Simulation summary

Compound; Space group; System; Functional; Remark; Result; experiment
Sc2GaN3; I4/mmm; -; PBE; -; "elastic stiffness constant C33 328.6 GPa; elastic stiffness constant C44 150.5 GPa; Poisson's ratio from the Hill-averaged bulk and shear moduli 0.219; isotropic aggregate VP 8.587 km s⁻¹; S-wave velocity of the polycrystalline material 5.150 km s⁻¹; θD^el 761.2 K"; -
Al3P2As; No. 156; -1% [0001] uniaxial strain; PBEsol; -; static dielectric constant 10.8; -
MnSiN2; Pna21; -; r2SCAN; -; "mh* (harmonic average over directions) 1.361 m₀; largest on-site spin moment 3.865 μ_B"; -
dhcp aluminium; -; initialized in the P63/mmc phase; PBE+D3(BJ)-ATM; -; V/N 15.9 Å^3/atom; Al (Fm-3m): volume 16.41 Å³/atom (diffraction)
lithium silver fluoride (LiAgF2); No. 166; uniaxially strained by -3% along [1-100], zero transverse strain; PBE; without LO-TO splitting; top zone-centre optical mode 465 cm^-1; -
MgCdHg2Te4; Pmm2; -; HSE06@PBE; -; calculated bandgap 0.98 eV; -
ordered Sn0.25Si0.75; No. 115; +1.5% biaxial strain parallel to (001); PET-OMat-S (machine-learned potential); -; lowest ω_opt(Γ) (< 0 if imaginary) 103.6 cm^-1; -
spinel CdIn2O4; Fd-3m; -; PBEsol; -; ΔHf -1.53 eV per atom; -
cubic germanium(II) telluride; -; -; PBEsol; -; V/N 25.8 Å^3/atom; volume 27.16 Å³/atom (diffraction)
Pt-Al compound PtAl7; No. 47; -; MACE-MPA-0 (machine-learned potential); -; V/N 15.9 Å^3/atom; -
lithium calcium phosphide (LiCaP); No. 189; -; PBEsol; -; "mass per unit volume 2.293 g cm⁻³; mean NN distance 2.735 Å; cell parameter a 6.903 Å; lattice parameter c 4.106 Å; Ca-site bond length averaged over the 15 nearest neighbours 3.210 Å"; -
gold (Au); No. 225; -; PBE; -; "elastic stiffness constant C44 26.81 GPa; Poisson's ratio from the Hill-averaged bulk and shear moduli 0.436; isotropic aggregate VP 3.016 km s⁻¹; S-wave velocity of the polycrystalline material 1.014 km s⁻¹; θD^el 131.2 K"; C44 42 GPa (fcc), Poisson's ratio 0.42 (fcc), longitudinal speed of sound 3240 m/s (293 K, hard drawn), transverse speed of sound 1200 m/s, or 1.2 km/s (293 K, hard drawn), Debye temperature 165 K (compiled low-temperature limit)
BN; -; sheet, -0.75% biaxial strain in its plane; PBEsol; -; calculated smallest direct gap 4.689 eV; -
Ni-Ti compound NiTi2; No. 225; -; PBEsol; -; ΔHf 0.06 eV per atom; NiTi2 (Fd-3m): formation enthalpy -83.68 kJ/mol (298 K)
samarium metal (Sm); No. 194; -; PBE; -; magnetic moment per atom 6.62 μ_B/atom; -
LiAlTe2; I-42d; -; PBEsol; -; "mh* (harmonic average over directions) 0.396 m₀; VRH shear modulus G 12.48 GPa; isotropic Young's modulus in the Voigt–Reuss–Hill (VRH) scheme 32.85 GPa; elastic stiffness constant C11 41.48 GPa; elastic stiffness constant C12 20.15 GPa"; -
TiHf2O6; C222; -; SevenNet-l3i5 (machine-learned potential); -; "VRH shear modulus G 15.05 GPa; isotropic Young's modulus in the Voigt–Reuss–Hill (VRH) scheme 42.11 GPa; Poisson's ratio from the Hill-averaged bulk and shear moduli 0.399; isotropic aggregate VP 4.751 km s⁻¹; S-wave velocity of the polycrystalline material 1.949 km s⁻¹; θD^el 229.9 K"; -
ordered PbS0.5Se0.5; No. 31; -; r2SCAN0; -; calculated smallest direct gap 1.673 eV; PbS0.5Se0.5 (alloy, Fm-3m): band gap 0.33 eV (300 K)
sodium copper selenide (NaCuSe); No. 129; -; CHGNet 0.3.0 (machine-learned potential); without LO-TO splitting; top zone-centre optical mode 144 cm^-1; -
Ni2AsBr; No. 115; +1.2% [100] uniaxial strain; WC; -; V/N 17.9 Å^3/atom; -
copper tantalum sulfide (CuTaS3); No. 62; uniaxially strained by -2.25% along [001], zero transverse strain; optB88-vdW; -; CBM effective mass 0.84 m₀; -
YAlB2N4; No. 156; -; PBE+D3(BJ); -; density of states within about 0.4 eV of the Fermi energy 0.329 states/eV per atom; -
Cs3Fe2ZnF9; P63/mmc; -; r2SCAN; -; magnetic moment per atom 0.00 μ_B/atom; -
molybdenum titanium selenide (Mo2TiSe6); No. 164; -; optB88-vdW; -; ΔHf -0.67 eV per atom; -
rock-salt lanthanum monosulphide; -; -; PBEsol; -; "density of states within about 0.2 eV of the Fermi energy 0.550 states/eV per atom; Fermi velocity averaged over the Fermi surface 7.188 10⁵ m/s"; -
Fe-Pt-Pd compound FePtPd2; No. 216; -; r2SCAN; -; "density of states within about 0.2 eV of the Fermi energy 0.591 states/eV per atom; Fermi velocity averaged over the Fermi surface 3.404 10⁵ m/s; spin polarisation near the Fermi level -29.66 %; largest on-site spin moment 3.467 μ_B"; -
Mn2Co5Pt; P4/mmm; -; PET-OMat-S (machine-learned potential); -; lowest ω_opt(Γ) (< 0 if imaginary) 79.71 cm^-1; -
Ti-Cu compound TiCu; No. 129; -; LDA; -; "cell parameter a 3.043 Å; lattice parameter c 5.780 Å; mass per unit volume 6.915 g cm⁻³; mean NN distance 2.536 Å; shortest bond length from Cu to its first coordination sphere 2.495 Å; longest Cu bond length in the first coordination shell 2.683 Å"; "a = 3.12, c = 5.92 Å (B11); TiCu (amorphous): density 6.25 g/cm³"
A-type lanthanum sesquioxide; -; -; GW (G₀W₀@PBE); -; calculated smallest direct gap 5.786 eV; La2O3 (C-form, Ia-3): optical gap 5.6 eV (film, onset of strong absorption, UV absorption edge)
MoSeTe; No. 187; +1.5% biaxial strain parallel to (0001); HSE06; -; calculated bandgap 0.72 eV; -
Zn5S3Se2; R3m; -; PBEsol; -; ΔHf -0.74 eV per atom; -
In4PAs3; R3m; +4.5% biaxial strain in the (0001) plane; PET-OMat-S (machine-learned potential); -; "E_strain 35.92 meV/atom; average of the two in-plane principal stresses (tension taken as positive) 4.089 GPa"; -